Simulation summary

Within DFT-LDA, orthorhombic HfTaNb intermetallic (Imma) is found to have a volume of 19 A^3/atom.

tetragonal SrAgF<sub>4</sub> (strontium silver fluoride) (I4/mcm) was studied in PET-MAD-S 1.6 (machine-learned potential), where its volume equals 15 A^3/atom.

Within DFT-LDA, tetragonal BiTe<sub>3</sub> (bismuth telluride) (P4/mmm) is found to have a volume of 31 A^3/atom.

Within DFT-LDA, cubic cesium hexafluorohafnate (Fm-3m) is found to have a volume of 19 A^3/atom. Experimentally, Cs2HfF6 (P-3m1) has a volume of 19.65 Å³/atom (diffraction).

Within PET-OMat-S (machine-learned potential), HfWCu4 (F-43m) is found to have a volume of 14 A^3/atom.

Within PET-OMat-S (machine-learned potential), Sb3GaAlN5 (R3m) is found to have a volume of 15 A^3/atom.

Within PET-OMAD-S (machine-learned potential), tetragonal TiPd<sub>7</sub> intermetallic (I4/mmm) (-1.2% (100) biaxial strain) is found to have a volume of 14 A^3/atom.

Within CHGNet 0.3.0 (machine-learned potential), D019 WCo<sub>3</sub> (P6<sub>3</sub>/mmc) (+3% (10-10) biaxial strain) is found to have a volume of 12 A^3/atom. When unstrained WCo3 (P63/mmc) is measured, the volume is 11.69 Å³/atom (diffraction).